Simulation summary

| crystal | symmetry | method | cell volume per atom [Å3/atom] | measured |
|---|---|---|---|---|
| TiN (titanium nitride) | I4/mmm | GGA-PBEsol | 9.3 | TiN (Fm-3m): volume 9.49 Å³/atom (diffraction) |
| MgGeP2 (magnesium germanium phosphide) | I-42d | PET-OMat-S (machine-learned potential) | 22.6 | - |
| ordered Sn0.25Si0.75C | P3m1 | PET-OMat-S (machine-learned potential) | 11.9 | - |
| HFeSe2 | Pnma | SevenNet-0 (machine-learned potential) | 15.6 | - |
| Li2AuF5 | Cmcm | GGA-PBE | 15.6 | - |
| SnO2 (tin dioxide) | P63mc | PET-MAD-S 1.6+D3(BJ) (machine-learned potential) | 13.1 | SnO2 (P42/mnm): volume 11.92 Å³/atom (diffraction) |
| wurtzite GaP | P63mc | GGA-PBE | 20.8 | GaP (F-43m): volume 20.24 Å³/atom (diffraction) |
| PtNiAl3 | P3m1 | MACE-MPA-0 (machine-learned potential) | 15.1 | - |
| Ba2ZrPbO6 | Fm-3m | GGA-PBE | 15.9 | - |
| ordered Hf0.5Ti0.5Si | P21/m | PET-MAD-S 1.6 (machine-learned potential) | 15.9 | - |
| SrNiO2 | Cmcm | PET-OMat-S (machine-learned potential) | 14.3 | volume 14.34 Å³/atom (diffraction) |
| Nb5VN6 | P-6 | BLYP | 11.7 | - |